When ClCuO$_{2}$Sr$_{2}$ (space group R$\bar{3}$m, No. 166) (temperature: 300, mass of: Cu, mass: 39.3) is calculated with Boltzmann equation in r2SCAN, with Cu's mass set to 39.3, the wave-like tunneling fraction of the lattice thermal conductivity at 300 K from the Boltzmann transport equation in r2SCAN with the mass of one element altered is 2.00 %, the four-phonon contribution to the total scattering rate of heat-carrying phonons at 300 K with one element's mass modified (BTE, r2SCAN) is 14.0 %, the phonon mean free path at 50% cumulative lattice thermal conductivity at 300 K (BTE, r2SCAN, one element's mass changed) is 19.2 nm, the κ$_{L}$ along a at 300 K (BTE, r2SCAN, one element's mass modified) is 5.63 W m-1 K-1, the κ$_{l}$,b (300 K, BTE, r2SCAN, mass substitution on one element) is 5.63 W m-1 K-1 and the κ$_{L}$ along c at 300 K (r2SCAN BTE, mass of one atomic species changed) is 4.32 W m-1 K-1.
When Heusler Co$_{2}$GeMn is calculated with r2SCAN+DMFT at 600 K with a fixed double counting, paramagnetic, from the conductivity under 0.5 eV, the DMFT plasma energy from the partial conductivity sum rule with a cutoff of 0.5 eV is 3.31 eV.
We ran r2SCAN's bands with HSE06's correction to the gap (with spin-orbit coupling) on Be2Ge2AsP3 (space group C2) (temperature: 300, carriers: holes, doping: 19) and found that its computed E$_{g}$^SOC is 1.42 eV.
When Co (space group Im-3m) is calculated with DFT (r2SCAN), the E$_{form}$ is -0.01 eV per atom. Measurements on Co (face-centered cubic, Fm-3m) find a formation enthalpy of 0.11 kcal/mol (298 K, relative to hexagonal Co).
When Zn2GeSiAs4 (space group I-4) is calculated with r2SCAN, of the electrons alone, at long wavelengths, the linear birefringence is 0.053 and the RI is 3.479.
We ran DFT (r2SCAN) on BBe$_{3}$Co$_{4}$ (space group P4/mmm, No. 123) (remark: the magnetic order is undecided) and found that its magnetization M is 0.00 μ_B/atom.
When ordered InSb$_{0.5}$As$_{0.5}$ (space group I$\bar{4}$2d, No. 122) is calculated with HSE06+D3, the V/N is 30.2 Å³ per atom.
When Hg3GeI2 (space group Cmce) is calculated with r2SCAN+rVV10, the ε(0) is 12.2.
We ran r2SCAN+rVV10 on Ca$_{2}$N$_{2}$Zr (space group P$\bar{3}$m1, No. 164) and found that its E$_{form}$ is -1.41 eV per atom.
We ran TASK on cubic O$_{3}$SrTi and found that its computed min. direct gap minus E$_{g}$ (TASK mGGA) is 0.36 eV.
When BeCdS$_{2}$ (space group Pna2$_{1}$, No. 33) is calculated with BSE on r2SCAN, the beryllium K-edge XANES linear dichroic signal is 1.60 Mb and the BSE core-exciton binding energy of the first Be K-edge peak is 0.0 eV.
When ordered Sc$_{1.5}$Ga$_{0.5}$N (space group P6$_{3}$/mmc, No. 194) is calculated with linear response in PBEsol, the electron-phonon coupling strength is 0.67.
We ran hybrid DFT (HSE06) on O$_{4}$PtSn (space group Cmmm, No. 65) and found that its E$_{form}$ is -1.07 eV per atom.
When ilmenite-type CuO$_{3}$V (space group R$\bar{3}$, No. 148) (temperature: 300) is calculated with DFT (PBEsol), the largest eigenvalue of the κ$_{l}$ tensor at 300 K (Peierls–Boltzmann equation, DFT-PBEsol) is 4.46 W m-1 K-1, the average κ$_{L}$ at 300 K without isotope scattering (PBEsol, phonon BTE) is 3.79 W m-1 K-1, the four-phonon scattering fraction for heat-carrying phonons at 300 K (BTE, PBEsol) is 19.4 %, the mean free path at which the normalised cumulative κ$_{ph}$ reaches 0.5 at 300 K in PBEsol BTE calculations is 16.0 nm, the PBEsol lattice thermal conductivity κ$_{a}$ at T = 300 K from the Peierls–Boltzmann equation is 4.46 W m-1 K-1 and the b-axis lattice thermal conductivity κ$_{lat}$ at 300 K (PBEsol, phonon BTE) is 4.46 W m-1 K-1.
We ran DFT (r2SCAN) on Ba2LaO3 (space group Immm) and found that its E$_{form}$ is -2.87 eV per atom.
When Sc5Ga2O2 (space group Imma) is calculated with r2SCAN with the coupling to phonons, the r2SCAN electronic specific heat coefficient γ, including any spin-orbit correction is 14.32 mJ/(mol K²).
When GaN is calculated with hybrid DFT (HSE06), the computed smallest direct gap is 3.21 eV, the computed E$_{g}$^SOC is 3.20 eV, the mass density is 6.11 g/cm^3 and the E$_{hull}$ (compound itself excluded from the hull) is -554 meV atom⁻¹. Experimentally, GaN (P63mc) has a band gap of 3.34 eV, a band gap of 3.5 eV (wurtzite, 300 K) and a density of 6.1 g/cm³ (hexagonal, 293 K).
When Ag$_{2}$GeMgS$_{4}$ (space group I$\bar{4}$, No. 82) is calculated with r2SCAN+rVV10, the mass density is 4.15 g/cm^3, the E$_{hull}$ (compound itself excluded from the hull) is 18 meV atom⁻¹ and the cohesive energy is 3.70 eV per atom.
When CoInSc$_{2}$ (space group P4/mmm, No. 123) is calculated with DFT (PBEsol) (remark: the magnetic order is undecided), the max. atomic moment is 0.71 μB, the spontaneous magnetization is 0.08 T, the modulus of the electron spin polarization P(E$_{F}$) is 16 % and the energy by which FM order is favored over the best competing order is 4 meV per magnetic atom.
We ran DFT (r2SCAN) on CN$_{2}$Na$_{2}$ (space group C2/m, No. 12) and found that its maximum zone-center phonon frequency without the nonanalytic correction is 2052 cm-1, its position of the strongest Raman peak between 700 and 1400 cm⁻¹ is 1288 cm-1, its scattering efficiency S of the strongest band at Raman shifts from 700 to 1400 cm⁻¹ is 83.0 10⁻⁹ per cm and steradian, its area of the dominant Raman band in the 700–1400 cm⁻¹ window normalised to the whole-spectrum area is 25 % and its total Raman efficiency S$_{tot}$ in the 700–1400 cm⁻¹ window without LO lines is 83.0 10⁻⁹ per cm and steradian.
We ran hybrid DFT (HSE06) on MgP$_{4}$ (space group P2$_{1}$/c, No. 14) and found that its computed smallest direct gap is 1.29 eV.
When GeO$_{3}$Pb (space group R$\bar{3}$, No. 148) is calculated with AMSET without the carriers' screening of phonons (r2SCAN's bands fitted to HSE06's, with spin-orbit coupling), the ratio of POP to total scattering rate for electrons in the pristine crystal at T = 900 K is 90 %, the n-type power factor anisotropy at 900 K (AMSET, best-axis peak over worst-axis value at the same doping) is 2.8, the n-type PF_max at 900 K (AMSET, best axis) is 7.8 μW/(cm K²), the electrical conductivity σ calculated with AMSET for 10¹⁹ cm⁻³ electron doping at 900 K is 4 S/cm and the electron drift mobility μ computed using AMSET at a carrier density of 10¹⁹ cm⁻³ and 900 K is 2 cm² V⁻¹ s⁻¹.
When LaRhGa2 (space group Cmmm) is calculated with DFT (PBEsol), the magnetization M is 0.00 μ_B/atom.
When the (20-21) surface of hexagonal Mn3Ge (space group P63/mmc) is calculated with DFT (r2SCAN), the specific surface energy is 1.32 J/m².